At the PBEsol level, Ti (space group P6/mmm) shows a cell volume per atom of 16.5 A^3/atom. Experiment gives Ti (P63/mmc) a volume of 17.66 Å³/atom (diffraction). At the HSE06 level, BaFe2O6 (space group P-31m) (remark: not the ground state) shows a hole effective mass (harmonic mean over directions) of 0.874 mₑ, a VRH shear modulus G of 46.47 GPa, a Hill-averaged Young's modulus of 121.5 GPa, a second-order elastic constant C11 of 203.5 GPa, a second-order elastic constant C12 of 77.68 GPa and a second-order elastic constant C13 of 63.18 GPa. At the LC-ωPBE level, CsCdSb (space group P63/mmc) shows a calculated Eg^dir of 4.857 eV. According to r²SCAN+D3(BJ), AgCd2InSe2S2 (space group Fmm2) (remark: doubtful) has an orientationally averaged electronic relative permittivity εr,∞ of 6.603 and a n∞ (orientational average) of 2.570. At the GFN1-xTB (tight binding) level, Zr3PtSe8 (space group P-3m1) (under an applied pressure of 6 GPa) (remark: doubtful: it relaxed to a cell whose proportions differ from the given one's by over 8%) shows a cell volume per atom of 20.7 A^3/atom. At the SOGGA11 level, In5PAs4 (space group I-4m2) shows an enthalpy of formation of -0.17 eV atom⁻¹. According to r²SCAN, Mo2H (space group I41/amd) (in the unit cell of V2H) has a ρab (phonon-limited, 300 K) of 41.66 μΩ·cm, a phonon-limited resistivity along the c axis at 300 K of 42.81 μΩ·cm, an electron-phonon coupling constant λ of 1.435 and an electron mean free path at 300 K of 1.891 nm. According to HSE03+SOC, Ti2WIn (space group P4/mmm) (+2% [110] uniaxial strain) has a calculated band-gap energy of 0.00 eV. At the MACE-MPA-0+D3(BJ) (machine-learned potential) level, CsCaBr2Cl (space group Cmmm) shows a cell volume per atom of 34.7 A^3/atom. According to rVV10, InGa2TeSSe (space group Cm) has an enthalpy of formation of -0.46 eV atom⁻¹. At the PET-OMat-S (machine-learned potential) level, K2InBiI6 (space group R3) shows a cell volume per atom of 49.1 A^3/atom. At the PBEsol level, ZrAgAl (space group P-6m2) shows a near-Fermi-level density of states (DOS, window half-width ≈ 0.2 eV) of 0.711 states/eV per atom, an average band velocity magnitude at EF of 3.527 10⁵ m/s, a VRH shear modulus G of 61.10 GPa, a Hill-averaged Young's modulus of 156.4 GPa, a second-order elastic constant C11 of 219.1 GPa and a second-order elastic constant C12 of 79.42 GPa. According to HSE12s, CsNaMoCl6 (space group P312) has a calculated band-gap energy of 1.82 eV. At the LDA level, Hf3ZrO8 (space group P-43m) shows an electron band mass of 0.91 mₑ. At the DD-RSH-CAM level, C2H3AgClN (space group P21/m) shows a calculated band-gap energy of 6.19 eV. At the SevenNet-l3i5+D3(BJ) (machine-learned potential) level, TiSb2O6F2 (space group P-3) (remark: without LO-TO splitting) shows a highest phonon wavenumber at q = 0 (without LO–TO splitting) of 817 cm-1.